Calculated properties

Calculations on orthorhombic CoFeNNiZn (space group Pmmm, orthorhombic) with GGA-PBEsol yield an atomic volume of 10.2 Å³ per atom.
With r²SCAN, we obtain for tetragonal Cu4Fe3Ga (space group P4/mmm, tetragonal) (cell parameters taken from Fe3Co4Ga) a density of states within about 0.2 eV of the Fermi energy of 0.568 states/eV per atom, a spin polarization near the Fermi level of -51.80 % and a maximum local spin moment of 2.986 μB.
Calculations on tetragonal C4MoNbTi2 (space group P4mm, tetragonal) with GGA-PBEsol yield a bulk modulus K of 303 GPa.
Calculations on orthorhombic ordered Cd0.25Hg0.25Zn0.5Te (space group Amm2, orthorhombic) with r²SCAN (remark: without LO-TO splitting) yield a highest phonon wavenumber at q = 0 (without LO–TO splitting) of 168 cm-1.
Calculations on tetragonal Cu2Ge4MoV (space group P4mm, tetragonal) with HSE (remark: doubtful: it includes the strain energy of another functional's geometry) yield an E_f of -0.08 eV per atom.
Calculations on tetragonal ordered Hf0.5Ti0.5Au (space group P4mm, tetragonal) (-2.25% biaxial strain parallel to (001)) with r²SCAN (remark: without LO-TO splitting) yield a highest phonon wavenumber at q = 0 (without LO–TO splitting) of 258 cm-1.
Calculations on orthorhombic strontium metasilicate (space group P212121, orthorhombic) with r²SCAN yield a static εr of 9.9. Experiment gives SrSiO3 (C2/c) a static permittivity of 7 (approximate value).
With optB88-vdW, we obtain for monoclinic ordered Hf0.5Ti0.5SeTe (space group P2/m, monoclinic) ([010] axis strained by +2%, remaining dimensions unchanged) a density of states within about 0.2 eV of the Fermi energy of 0.276 states/eV per atom, an elastic strain energy of 2.487 meV atom⁻¹ and a uniaxial stress (tension positive) of 1.497 GPa.
Calculations on monoclinic Br4HfI2Rb2 (space group C2/m, monoclinic) with CAM-B3LYP yield a theoretical Eg (direct) of 6.920 eV.
Calculations on monoclinic AlPS2Se2 (space group C2, monoclinic) with PET-OMAD-S+D3(BJ) (machine-learned potential) (remark: doubtful: it relaxed to a cell whose proportions differ from the given one's by over 8%) yield a bulk modulus K of 26 GPa.
With vdW-DF3-opt2, we obtain for tetragonal S2V3 (space group I4/mmm, tetragonal) a density of states within about 0.2 eV of the Fermi energy of 0.689 states/eV per atom.
Calculations on hexagonal Ta4Ti3 (space group P6/mmm, hexagonal) (cell parameters taken from Ta4V3) with LDA yield a density of states within about 0.2 eV of the Fermi energy of 1.087 states/eV per atom.
Calculations on CuAu-type copper indium diselenide with r²SCAN yield a Debye temperature from elastic constants of 230.0 K. When CuInSe2 (I-42d) is measured, the Debye temperature is 228 K (calorimetric, adiabatic microcalorimetry from 2 K).
With N12-SX, we obtain for orthorhombic ordered In0.75Al0.25As0.75Sb0.25 (space group Pmm2, orthorhombic) (pressurized to 1.5 GPa) a theoretical energy band gap of 0.71 eV.
With PET-OMAD-S (machine-learned potential), we obtain for Ag2CdHfSe2Te2 (space group Fmm2) (remark: without LO-TO splitting) a highest phonon wavenumber at q = 0 (without LO–TO splitting) of 227 cm-1.
With vdW-DF3-opt1, we obtain for As4Se3 (space group R-3m) an atomic volume of 22.4 Å³ per atom.
Calculations on KInS2 (space group R3m) (on the lattice of TlInS2) with r²SCAN yield a mean nearest-neighbour distance of 2.794 angstrom and an average K-site bond length (6 nearest neighbors) of 3.204 angstrom.
With HSE, we obtain for orthorhombic cesium cyanide (space group Pmmn, orthorhombic) an E_f of -0.32 eV per atom. When CsCN (Pm-3m) is measured, the formation enthalpy is -121 kJ/mol (298.15 K).
Calculations on tetragonal Al4P5Sc (space group I-4, tetragonal) (cell parameters taken from ScAl4As5) with HSE yield a lowest Γ-point phonon frequency excluding acoustic modes (imaginary reported as negative) of 147.7 cm-1.
Calculations on tetragonal Hf5Pt3 (space group P-4m2, tetragonal) (+3% strain applied along the [001] axis) with r²SCAN yield an average transverse strain of -0.762 %.
With HSE, we obtain for tetragonal Ag2MgSn (space group P4/mmm, tetragonal) (remark: without LO-TO splitting) a highest phonon wavenumber at q = 0 (without LO–TO splitting) of 218 cm-1.
With DSH, we obtain for tetragonal ordered Sn0.5Ge0.5O2 (space group I-4m2, tetragonal) a theoretical energy band gap of 4.40 eV.
With HSE, we obtain for tetragonal Ni5SeZn (space group P4/mmm, tetragonal) (remark: without LO-TO splitting) a highest phonon wavenumber at q = 0 (without LO–TO splitting) of 290 cm-1.
With BEEF-vdW, we obtain for tetragonal B2MoTi2 (space group P4/mbm, tetragonal) a theoretical energy band gap of 0.00 eV.